In the lab, MgYCu (P-62m) shows a = 7.445, c = 3.995 Å. Within r2SCAN meta-GGA, MgYCu [P-62m, No. 189] is found to have a cell parameter a of 7.469 angstrom and a unit cell dimension c of 3.968 angstrom. Within WC, Mg₃Zn₃Ga₂(010) [Cmcm, No. 63] (10.2 Å film) (remark: doubtful: it includes the strain energy of another functional's geometry) is found to have a surface energy per unit area of 1.0 J m⁻². A neutral titanium-on-sulfur antisite defect (3-fold site) in a sheet of titanium trisulphide (32-atom cell, Ti-rich) was studied in HSE06 hybrid DFT, where its E_form equals -1.7 eV. Within DFT (PBEsol), V₃Ir₅ [Amm2, No. 38] is found to have a volume of 14 Å³ per atom. Within r2SCAN meta-GGA, a neutral vacancy on the gallium sublattice in Pt₂CuGa [P4/mmm, No. 123] (32-atom cell) is found to have an electronic DOS in a window of about ±0.4 eV centered on the Fermi energy of 0.329 states/eV per atom. BaSrPo₂ [P4/mmm, No. 123] was studied in PBEsol+D3, where its isotropic shear modulus μ (Hill approximation) equals 19.39 GPa, its modulus of elasticity (Hill average) equals 49.04 GPa, its energy of mixing ΔE_mix (reference states: BaPo and SrPo, both in space group Fm-3m) equals 21.45 meV/atom, its ν (Hill average) equals 0.265, its longitudinal wave speed cL in a polycrystal equals 3.031 km/s and its vt (polycrystal) equals 1.715 km/s. Within DFT (PBEsol), MgCd₃STe₃ [P3m1, No. 156] is found to have a volume of 31 Å³ per atom. Within DFT (PBEsol), a neutral vacancy on the silicon sublattice in V₅RhSi₂ [P-4m2, No. 115] (32-atom cell, from the pure elements) is found to have an E_form of 4.4 eV. Within HSE06 hybrid DFT, a neutral Si vacancy in Ge3Si [R-3] (64-atom cell, Si-rich) (remark: doubtful: it includes the strain energy of another functional's geometry) is found to have an E_form of 1.2 eV. HfZrSn₂S₈(100) [I-4m2, No. 119] (12.5 Å film) was studied in r2SCAN meta-GGA, where its calculated minimum direct band gap equals 0.864 eV. Hf₂Ta₃Si₄ [P2₁/c, No. 14] was studied in HISS, where its calculated bandgap energy equals 0.0 eV. Co substituting for Ni (next to 11 Ni and 1 P) in Ni8P [I4/mmm] (1 in 24) was studied in r2SCAN meta-GGA, where its energy of substitution equals 0.1 eV. Within DFT (PBEsol), ZrPd₅Ag₂(100) [I4/mmm, No. 139] (8.1 Å film) is found to have a work function φ of 4.7 eV. Ta₃Si₅C₈ [Pm, No. 6] was studied in HSE06 hybrid DFT, where its electronic DOS in a window of about ±0.4 eV centered on the Fermi energy equals 0.239 states/eV per atom. Within DFT (PBEsol), a neutral vacancy on the phosphorus sublattice (site 6 of 7) in Ta₃Nb₂Mo₂P₇ [P3m1, No. 156] (42-atom cell, from the pure elements) is found to have an E_form of 4.4 eV. A zinc substitutional on nickel (site 1 of 2) in trilayer nickelate La-438 (1 in 6) was studied in r2SCAN+rVV10 (remark: doubtful: the cells may be in different spin or electronic states, so their differences needn't come from the stated change), where its energy of substitution equals -1.4 eV. A 2D sheet of bismuth telluride chloride [P6₃mc, No. 186] (1 layer) was studied in r2SCAN+D3(BJ) (remark: doubtful), where its ionization potential equals 6.1 eV. Within r2SCAN meta-GGA, In₂Al₃P₃As₂ [Cm, No. 8] is found to have a volume of 23 Å³ per atom. Eu2Mg4SiGe3 [Amm2] was studied in PET-OMat-S (machine-learned potential), where its vt (polycrystal) equals 2.466 km/s and its Debye temperature derived from elastic moduli equals 288.7 K. When Te (hexagonal, P3121) is measured, the band gap is 0.32 eV (electrical conductivity). Within DFT (PBEsol), tellurium [P2₁2₁2₁, No. 19] is found to have a calculated minimum direct band gap of 0.713 eV. SrCuCl₄ [I4/mcm, No. 140] was studied in HSE06 hybrid DFT, where its largest on-site spin moment equals 0.627 μB. Mg₃Rh₂PdIn₃ [P-62m, No. 189] was studied in r2SCAN meta-GGA, where its cell parameter a equals 7.607 angstrom and its unit cell dimension c equals 3.173 angstrom. LaPtSi₂ [Cmcm, No. 63] was studied in r2SCAN meta-GGA, where its formation energy equals -1.1 eV per atom. Within HSE06 hybrid DFT, an indium substitutional on lead in SbPbF₇ [P-1, No. 2] (1 in 4) is found to have a calculated widest DOS gap near the Fermi level EF of 2.806 eV, a calculated energy gap between occupied and unoccupied states of 1.923 eV, a net spin magnetic moment per cell of 1 μB and a largest on-site spin moment of 0.240 μB. A neutral interstitial oxygen atom in MgMnAu₁₄ [P4/mmm, No. 123] (32-atom cell) was studied in r2SCAN+rVV10, where its electronic DOS in a window of about ±0.4 eV centered on the Fermi energy equals 0.285 states/eV per atom and its spin polarisation near the Fermi level equals -6.91 %. Within rVV10, SnGeS₂Se₂ [P222, No. 16] is found to have a formation energy of -0.3 eV per atom. Within DFT (PBEsol), a neutral interstitial hydrogen atom in IrCoGa₂ [Fm-3m, No. 225] (32-atom cell) is found to have an electronic DOS in a window of about ±0.4 eV centered on the Fermi energy of 0.478 states/eV per atom, a spin polarisation near the Fermi level of 13.93 % and a largest on-site spin moment of 0.529 μB. Ta₅Mo₄Pt(101) [P4/mmm, No. 123] (6.3 Å film) was studied in EAM (force field), where its surface energy per unit area equals 2.5 J m⁻². Within DFT-LDA, a neutral silicon-on-aluminum antisite defect in YAlSi [P31m, No. 157] (54-atom cell, from the pure elements) (remark: doubtful: it includes the strain energy of another functional's geometry) is found to have an E_form of 0.5 eV. An arsenic substitutional on silicon in SrAgSi [P6₃/mmc, No. 194] (1 in 8) was studied in r2SCAN+D3(BJ)-ATM, where its electronic DOS in a window of about ±0.4 eV centered on the Fermi energy equals 0.643 states/eV per atom. Tl5Se2I [I4/mcm] was studied in r2SCAN meta-GGA, where its cell parameter a equals 8.763 angstrom and its unit cell dimension c equals 13.88 angstrom. A 2D sheet of Po₂Bi₂S [R-3m, No. 166] (2 layers) was studied in rev-vdW-DF2, where its energy of cleavage equals 0.3 J m⁻².